SnZn₃Se₂Te₂ (P4/mmm); PET-OMAD-S (machine-learned potential) (remark: without LO-TO splitting); maximum zone-center phonon frequency (no LO-TO splitting) 175 cm-1
Te4As3PO2 (Cm); MACE-MPA-0+D3(BJ) (machine-learned potential) (remark: without LO-TO splitting); maximum zone-center phonon frequency (no LO-TO splitting) 618 cm-1
rock-salt yttrium monoselenide (Fm-3m), pressure: 4.5 GPa; SevenNet-0 (machine-learned potential) (remark: without LO-TO splitting); maximum zone-center phonon frequency (no LO-TO splitting) 196 cm-1
ordered Ge₀.₅Si₀.₅O₂ (I4₁md); r2SCAN (remark: without LO-TO splitting); maximum zone-center phonon frequency (no LO-TO splitting) 914 cm-1
PdTa (Pm-3m); SevenNet-0 (machine-learned potential) (remark: without LO-TO splitting); maximum zone-center phonon frequency (no LO-TO splitting) 92 cm-1
W₅Nb₃ (Im-3m); HSE06 (remark: without LO-TO splitting); maximum zone-center phonon frequency (no LO-TO splitting) 266 cm-1
Ba2BO3Br (P321); AM05 (remark: without LO-TO splitting); maximum zone-center phonon frequency (no LO-TO splitting) 1228 cm-1
Zr₂La₂Se₇ (Fd-3m); SevenNet-l3i5 (machine-learned potential) (remark: without LO-TO splitting); maximum zone-center phonon frequency (no LO-TO splitting) 229 cm-1
Cu₃Co (Cmmm); EAM (force field) (remark: without LO-TO splitting); maximum zone-center phonon frequency (no LO-TO splitting) 291 cm-1
TlPd₂Pt (P4/mmm); optB88-vdW (remark: without LO-TO splitting); maximum zone-center phonon frequency (no LO-TO splitting) 172 cm-1
Pt₃TcO₆ (Cmmm); PBEsol (remark: without LO-TO splitting); maximum zone-center phonon frequency (no LO-TO splitting) 672 cm-1
BiPbAg₄ (F-43m); LDA (remark: without LO-TO splitting); maximum zone-center phonon frequency (no LO-TO splitting) 223 cm-1
HfBi₂CaO₆ (R3); PBEsol (remark: without LO-TO splitting); maximum zone-center phonon frequency (no LO-TO splitting) 646 cm-1
CsHN₂MoO₉ (P2₁/c); PBEsol (remark: without LO-TO splitting); maximum zone-center phonon frequency (no LO-TO splitting) 2976 cm-1
Ni₃Mo (P6₃/mmc); HSE06 (remark: without LO-TO splitting); maximum zone-center phonon frequency (no LO-TO splitting) 267 cm-1
B2 AgSc (Pm-3m), +1% biaxial strain in the (001) plane; PBEsol (remark: without LO-TO splitting); maximum zone-center phonon frequency (no LO-TO splitting) 166 cm-1
hafnium germanate (HfGeO₄) (Cmmm); rev-vdW-DF2 (remark: without LO-TO splitting); maximum zone-center phonon frequency (no LO-TO splitting) 795 cm-1
MgSn4Se5 (I4/m); MACE-MPA-0 (machine-learned potential) (remark: without LO-TO splitting); maximum zone-center phonon frequency (no LO-TO splitting) 183 cm-1
Sc2Cu11AuIn2 (I4/mmm); PET-OMat-S (machine-learned potential) (remark: without LO-TO splitting); maximum zone-center phonon frequency (no LO-TO splitting) 245 cm-1
MgBaTe₂ (P4/mmm); PET-OMAD-S (machine-learned potential) (remark: without LO-TO splitting); maximum zone-center phonon frequency (no LO-TO splitting) 155 cm-1
zinc hexafluorotitanate (ZnTiF₆) (P-31c); SevenNet-0 (machine-learned potential) (remark: without LO-TO splitting); maximum zone-center phonon frequency (no LO-TO splitting) 686 cm-1
TaCu (R-3m); PBEsol (remark: without LO-TO splitting); maximum zone-center phonon frequency (no LO-TO splitting) 209 cm-1
InCuAg₂ (P4/mmm); PBEsol (remark: without LO-TO splitting); maximum zone-center phonon frequency (no LO-TO splitting) 176 cm-1
COS (R3m), at 1.5 GPa; r2SCAN+D3(BJ) (remark: without LO-TO splitting); maximum zone-center phonon frequency (no LO-TO splitting) 2050 cm-1; vs expt.: COS (R3m): highest zone-centre phonon = 2004 cm⁻¹ (film, 65 K, infrared transmission at normal incidence)
ordered Hf₀.₅Zr₀.₅Ni₄As₂ (Cmmm); MACE-MPA-0 (machine-learned potential) (remark: without LO-TO splitting); maximum zone-center phonon frequency (no LO-TO splitting) 279 cm-1
ordered Ge₀.₂₅Sn₀.₇₅S₁.₇₅Se₀.₂₅ (R3m); MACE-MPA-0 (machine-learned potential) (remark: without LO-TO splitting); maximum zone-center phonon frequency (no LO-TO splitting) 311 cm-1
Au₄PdY (Cmcm); PBEsol (remark: without LO-TO splitting); maximum zone-center phonon frequency (no LO-TO splitting) 177 cm-1
molybdenum phosphide (MoP) (P6₃/mmc), under biaxial strain of -2% in the (0001) plane; LDA (remark: without LO-TO splitting); maximum zone-center phonon frequency (no LO-TO splitting) 482 cm-1; vs expt.: unstrained MoP (P-6m2): highest zone-centre phonon = 409 cm⁻¹ (single crystal, Raman at room temperature)
Zr3NbSi2 (Cmcm); PET-OMAD-S (machine-learned potential) (remark: without LO-TO splitting); maximum zone-center phonon frequency (no LO-TO splitting) 342 cm-1
AuMn₅ (P-62m); SevenNet-l3i5 (machine-learned potential) (remark: without LO-TO splitting); maximum zone-center phonon frequency (no LO-TO splitting) 176 cm-1
FePdB2 (Imma); MACE-MPA-0 (machine-learned potential) (remark: without LO-TO splitting); maximum zone-center phonon frequency (no LO-TO splitting) 592 cm-1
CrPtF6 (P-31c); MACE-MPA-0 (machine-learned potential) (remark: without LO-TO splitting); maximum zone-center phonon frequency (no LO-TO splitting) 515 cm-1